Calculated properties

DFT (r2SCAN) predicts that Ti5Si4 (P41212) has a G of 102 GPa and a Young's modulus of 250 GPa. As measured, it has a Young's modulus of 241 GPa (polycrystal, nanoindentation at 50 mN).
DFT (r2SCAN) predicts that Sc4Pb2C (I4/mmm) has a G of 50 GPa and a Young's modulus of 125 GPa.
DFT (r2SCAN) predicts that BSe (R-3m, #166) has a G of 31 GPa and a Young's modulus of 72 GPa.
DFT (r2SCAN) predicts that Zr4C3 (C2/m, #12) has a G of 114 GPa and a Young's modulus of 282 GPa.